Experimentally, PbSe (Fm-3m) has a volume of 28.45 Å³/atom (120 K, diffraction).
Q: What does rev-vdW-DF2 give for PbSe (space group Cmcm, #63)?
A: The volume is 28.7 Å³ per atom.

Task: estimate the rVV10 result for a neutral vacancy on the Se sublattice (next to 1 Mo and 2 W) in WMo$_{3}$Se$_{4}$Te$_{4}$ (space group Imm2, #44) (24-atom cell, from the pure elements).
Answer: formation energy 2.95 eV

Task: estimate the PBE result for the (10-10) surface of SnGe (space group P-3m1) (3.7 Å film, hydrogen-capped).
Answer: electron affinity 4.32 eV

Q: What does r2SCAN+rVV10 give for SrYCoO$_{4}$(100) surface (space group I4mm, #107) (7.4 Å film) (remark: doubtful: it includes the strain energy of another functional's geometry)?
A: The surface energy is 1.55 J/m².